First-principles data

## Zr4GeSi (space group I422, tetragonal), (100) biaxial strain, ε = -3%
HISS results
calculated VBM–CBM gap: 0.00 eV

## CaCdO2 (space group R-3m)
GGA-PBEsol results
remark: without LO-TO splitting
highest-frequency Γ mode without LO–TO splitting: 452 cm-1

## Nb4AuGaC2 (space group P-6m2)
r²SCAN results
mean atomic volume: 14.7 A^3/atom

## IrNiSn4 (space group P4/mmm, tetragonal)
r²SCAN results
mean atomic volume: 20.7 A^3/atom

## MgSc3Pd2 (space group P4/mmm, tetragonal)
HISS results
B_0: 82 GPa

## CsO2F2 (space group C2/m, monoclinic), with the lattice vectors of RbO2F2
AM05 results
remark: doubtful: it relaxed to a cell whose proportions differ from the given one's by over 8%
frequency of the lowest Γ-point optical mode (negative values denote imaginary frequencies): -76.34 cm-1

## NiAu4Ag (space group P4/mmm, tetragonal)
r²SCAN results
mean density of states in a window of roughly ±0.2 eV centred on E_F: 0.443 states/eV per atom

## Rh3Cu (space group P4/mmm, tetragonal)
MS0 results
mean density of states in a window of roughly ±0.2 eV centred on E_F: 0.862 states/eV per atom

## Y6Zn2AlIn3 (space group I4mm, tetragonal)
PET-OMat-S (machine-learned potential) results
ΔH_f: -0.46 eV per atom

## LaYO4 (space group Cm)
PET-OMat-S+D3(BJ) (machine-learned potential) results
mean atomic volume: 14.1 A^3/atom

## Al5N2As3 (space group R3m), at 3 GPa
r²SCAN results
remark: doubtful: two programs disagree under PBEsol
cell parameter along the c axis: 45.02 Å

## PdP2O6 (space group Pmna, orthorhombic)
GGA-PBEsol results
mean atomic volume: 13.7 A^3/atom
experiment: volume 13.41 Å³/atom (diffraction)

## Hf2Zr3VN6 (space group P-62m, hexagonal)
SCAN results
mean density of states in a window of roughly ±0.4 eV centred on E_F: 0.271 states/eV per atom
spin polarization near the Fermi level: -0.88 %
highest spin magnetic moment among all atomic sites: 1.458 μB

## Y4FeRuNi2 (space group I4/mmm, tetragonal), -2.25% biaxial strain parallel to (110), zero out-of-plane strain
GGA-PBEsol results
mean density of states in a window of roughly ±0.2 eV centred on E_F: 0.456 states/eV per atom
E_strain: 14.95 meV per atom
mean biaxial stress (tension positive): -6.095 GPa

## 1T-HfS2
r2SCAN+rVV10 results
mean atomic volume: 22.3 A^3/atom

## ScTiCo4Al2 (space group P4/mmm, tetragonal)
MACE-MPA-0 (machine-learned potential) results
G_VRH: 94.51 GPa
isotropic Young's modulus in the Voigt–Reuss–Hill (VRH) scheme: 239.7 GPa
elastic constant C11: 305.6 GPa
elastic constant C12: 92.01 GPa
elastic constant C13: 121.1 GPa
elastic constant C33: 269.1 GPa

## AgInSnTe2Se2 (space group P1)
r²SCAN results
hole conductivity effective mass (directional harmonic mean): 0.248 mₑ
highest zone-center phonon frequency of the computed cell: 219.6 cm-1
ΔE_mix vs. I-4 AgInSnTe4 and I-4 AgInSnSe4: 6.475 meV per atom

## Hg2SnGeAs4 (space group I-4, tetragonal)
r²SCAN results
remark: without LO-TO splitting
highest-frequency Γ mode without LO–TO splitting: 249 cm-1

## Pb3Zn2SeTe4 (space group R3m, rhombohedral), with the lattice vectors of Hg3Zn2SeTe4
GGA-PBEsol results
remark: without LO-TO splitting
highest-frequency Γ mode without LO–TO splitting: 185 cm-1

## CaMg2Te3 (space group C2/m, monoclinic)
GAM results
mean atomic volume: 29.9 A^3/atom

## Au2AgIn (space group I-4m2, tetragonal)
GGA-PBEsol results
remark: without LO-TO splitting
highest-frequency Γ mode without LO–TO splitting: 146 cm-1

## LiPd2Cu9 (space group P-3m1)
OFR2 results
mean density of states in a window of roughly ±0.4 eV centred on E_F: 0.317 states/eV per atom

## V4AuCuC2 (space group P-6m2, hexagonal)
HSE results
calculated VBM–CBM gap: 0.00 eV

## Ba2PbV6O18 (space group C222, orthorhombic)
N12 results
remark: doubtful: the cell and its end members may not have kept one structure
ΔE_mix vs. C222 BaV2O6 and C222 PbV2O6: 5.211 meV per atom

## Li4Se3S (space group P3m1, trigonal)
BLYP results
calculated VBM–CBM gap: 0.18 eV

## SrPd2Au4 (space group I4/mmm, tetragonal)
WC results
remark: doubtful: it includes the strain energy of another functional's geometry
ΔH_f: -0.41 eV per atom

## ZnHg3Te4 (space group P-43m, cubic)
r2SCAN50 results
calculated minimum direct band gap: 2.587 eV

## ZrSSe (space group Pmn21, orthorhombic)
r2SCAN+rVV10 results
remark: without LO-TO splitting
highest-frequency Γ mode without LO–TO splitting: 323 cm-1

## RuAl (space group P213, cubic)
DFT-LDA results
mean atomic volume: 13.5 A^3/atom
experiment: RuAl (Pm-3m): volume 13.39 Å³/atom (diffraction)

## SrCo2O3 (space group Cmmm, orthorhombic)
HSE12s results
remark: doubtful: the cell isn't fully relaxed
highest spin magnetic moment among all atomic sites: 2.641 μB

## Pb2AlTaO6 (space group Fm-3m, cubic)
SevenNet-l3i5 (machine-learned potential) results
frequency of the lowest Γ-point optical mode (negative values denote imaginary frequencies): 34.17 cm-1

## CoMn7 (space group Fm-3m, cubic)
HSE12 results
calculated VBM–CBM gap: 0.00 eV